Computed values

Compound; Space group; System; Method; Remark; Result; lab value
Li₂VCl₄; No. 65; -; DFT-PBE; -; "largest atomic moment 2.38 μB; magnetisation 0.00 T; lead of parallel spins over the best other order -36 meV per magnetic atom"; -
AcCuSn; No. 105; -; DFT-r2SCAN; -; "density 8.28 g/cm³; energy above competing phases 29 meV/atom; cohesive energy 4.16 eV/atom; states at Fermi level 0.52 per eV per atom"; -
La₂GaAlO₆; No. 148; -; DFT-HSE06; -; net moment 0.00 μB/atom; -
SrCaFe₂O₄; No. 139; start: r²SCAN; spin-polarised G0W0 from r2SCAN (with PBE+U's spin-orbit coupling added); -; "band gap by G0W0 from r2SCAN with spin-orbit coupling 1.07 eV; splitting of the conduction edge between the spins by G0W0 from r2SCAN with spin-orbit coupling 0.00 eV; margin from the conduction edge up to the lowest empty d level by G0W0 from r2SCAN with spin-orbit coupling 1.07 eV"; -
3R-tungsten diselenide; No. 160; -; DFT-HSE06; -; theoretical least direct gap 2.01 eV; WSe2 (P63/mmc): smallest direct gap 1.69 eV (0 K, reflectance of the A exciton)
BaBeSi₂Te₆; No. 1; -; Slack's formula on r2SCAN+rVV10's elastic constants; -; lattice thermal conductivity at 300 K by Slack's formula 1.2 W/(m K); -
Sc₃Ni₂As₂; No. 166; -; DFT-r2SCAN; the magnetic order is undecided; "largest atomic moment 0.42 μB; magnetisation 0.06 T; size of the spin polarisation at Fermi level 14 %; lead of parallel spins over the best other order 0.0 meV per magnetic atom"; -
lanthanum cerate; No. 227; -; DFT-r2SCAN; -; net moment 0.00 μB/atom; -